Benchmark for Nd2CuO4 (I4/mmm)

### Lattice constant c
| source | value | notes |
|---|---|---|
| DFT (LDA) | 11.6 Å | calculated |
| DFT-PBE | 12.86 Å | calculated |
| DFT-PBEsol | 11.75 Å | calculated |
| expt. | 12.187 Å | 293 K, diffraction |
| expt. | 12.171 Å | Nd2CuO4 type, X-ray diffraction |
| expt. | 12.2 Å | T' (214-T'), approximate, rounded value |
| expt. | 12.163 Å | Nd2CuO4 type (T') |